Calculations on a (010)-oriented film of Sc₆Au₅Ag (~7 Å thick ({110} of the parent cubic lattice), outermost Au replaced by Cu) with PBEsol yield a calculated bandgap of 0.00 eV.

With HISS, we obtain for a (100) slab of Yb₃Co [Pnma] (thickness t = 7.1 Å) a calculated bandgap of 0.00 eV.

Calculations on a (0001) slab of UPt₃ [P6₃/mmc] (thickness t = 9.9 Å) with r2SCAN yield a calculated bandgap of 0.00 eV. When bulk UPt3 (P63/mmc) is measured, the band gap is 0 eV (a metal, no gap).

With HSE06, we obtain for a (100) slab of orthorhombic CaVO₃ (thickness t = 8.0 Å) (remark: doubtful) a calculated bandgap of 0.67 eV.

With SCAN+rVV10, we obtain for Mg₂Ir₃Zn₃ [Amm2] a calculated bandgap of 0.00 eV.

With HSE06+D3, we obtain for a two-dimensional (2D) nanosheet of HfZr₂S₆ [R3̄] (2 layers thick) a calculated bandgap of 1.97 eV.

With HSE06, we obtain for a (100) slab of Sr₂BeP₂ [Cmc2₁] (thickness t = 3.9 Å) a calculated bandgap of 2.12 eV.

With HSE06, we obtain for a (112̄0)-oriented film of CdInPSe (ca. 8 Å thick, in the ordered crystal's own setting, outermost P sites occupied by As) a calculated bandgap of 2.07 eV.

With PBEsol, we obtain for a (110) slab of BaCaCdAs₂ [Cmc2₁] (thickness t = 8.6 Å) a calculated bandgap of 0.85 eV.

With HSE06+D3, we obtain for HfZrS₂Se₂ [Cm] a calculated bandgap of 1.38 eV.

Calculations on a (100) slab of SrMnPdAs₂ [I4̄m2] (thickness t = 6.2 Å) with HSEsol yield a calculated bandgap of 0.00 eV.

Calculations on Ti₃Cu₂ [I4/mmm] with HSE06 yield a calculated bandgap of 0.00 eV.

Calculations on a (100) slab of Ti₄MoIr₃ [I4/mmm] (thickness t = 8.8 Å) with r2SCAN+SOC yield a calculated bandgap of 0.00 eV.

Calculations on Sc₄Cu₃AgO₈ [R3̄m] with PBEsol yield a calculated bandgap of 2.07 eV.

With HSE06, we obtain for Sc2Ag2Cr3WO16 [P-4m2] a calculated bandgap of 2.46 eV.

With HSE06, we obtain for a (010) slab of Sr₂ZrO₄ [Pbam] (thickness t = 10.2 Å) a calculated bandgap of 4.21 eV.